Formula	Symmetry	System	Functional	Remark	Result	experiment
rutile CrO2	P42/mnm	-	DFT-r2SCAN	not the ground state	volume 9.5 Å³ per atom	volume = 9.50 Å³/atom (diffraction)
Fe3NiN4	No. 215	-	AM05	-	reflectance at 589 nm 68.24 %; refractive index at 589 nm 2.713; extinction coefficient at 589 nm 4.514; refractive index at 193 nm 1.183; extinction coefficient at 193 nm 1.524	-
C5H6N2O4	No. 2	biaxial ε∥ = +3%, (010) plane	DD-RSH-CAM	-	calculated band gap 7.74 eV	-
CaCu2O3	No. 59	-	r2SCAN+D3(BJ)-ATM	-	density of states within about 0.4 eV of the Fermi level 0.277 states/eV per atom	-